vanadium phosphide (VP4) [No. 15] by DFT-PBEsol => lattice parameter a 5.211 Å, b 10.89 Å, c-axis length 5.745 Å, crystallographic density D_x 3.793 g/cm^3, ⟨d_NN⟩ 2.235 Å, conventional unit-cell parameter β 110.1 °; vs measured: a = 5.259, b = 10.997, c = 5.879 Å (structure refinement, on the paper's own axes)
calcium indium chromium fluoride (CaInCrF6) [No. 149] by DFT-HSE06 => volume 18 Å³/atom
ZrNb2MoS8 [P3m1] by rVV10 (remark: doubtful: two programs disagree under rVV10) => N(E) within ~0.4 eV of E_F 0.416 states/eV per atom
In4SiGe3P4 [Cm] by DFT-r2SCAN => avg. NN distance at the In site (4 neighbors) 2.552 Å
RbTlCuAuI4 [No. 5], -1% uniaxial deformation along [100] by r2SCAN+D3(BJ) => volume 38 Å³/atom
ferroelectric LiNbO3 [R3c], +1% biaxial strain in the (0001) plane by DFT-r2SCAN => energy relative to the unstrained structure 1.479 meV/atom, ⟨σ_∥⟩ (tension positive) 2.197 GPa
AuZnGe [F-43m] by DFT-PBEsol => electron-phonon resistivity at 300 K 13 μΩ cm
Mg2CdZn2S5 [R3m] by DFT-PBEsol => reciprocal of the direction-averaged inverse hole effective mass 0.582 m_0, arithmetic mean of the Voigt and Reuss shear moduli 21.73 GPa, modulus of elasticity (Hill average) 58.65 GPa, C11 95.89 GPa, C12 51.60 GPa
MoRuAu intermetallic [No. 42] by DFT-HSE06 => calculated E_g 0.0 eV
Ni3InSn2 intermetallic [No. 191], (0001) biaxial strain, ε = +1.5% by DFT-r2SCAN => lowest zone-centre optic mode frequency (negative when imaginary) 87.53 cm-1
Cs2NaAsBr2Cl4 [I4/mmm] by DFT-PBEsol (remark: without LO-TO splitting) => highest Γ-point phonon frequency 257 cm-1
cobalt palladium copper nitride (CoPdCu2N) [No. 123], (001) biaxial strain, ε = -1.5% by DFT-r2SCAN (remark: doubtful) => N(E) within ~0.2 eV of E_F 0.307 states/eV per atom
La4CuIn3 intermetallic [No. 25] by DFT-r2SCAN => volume 31 Å³/atom
indium nitride (InN) [No. 216], (001) biaxial strain, ε = -1.6% by DFT-HSE06 => volume 15 Å³/atom; vs measured: unstrained InN (P63mc): volume 15.39 Å³/atom (diffraction)
tetragonal PbTiO3 [P4mm], +1.5% uniaxial strain along [110] by WC => energy relative to the unstrained structure 1.822 meV/atom, uniaxial stress (tension positive) 3.239 GPa
LaYMn2Os2P4 [No. 21] by rev-vdW-DF2 => N(E) within ~0.2 eV of E_F 0.573 states/eV per atom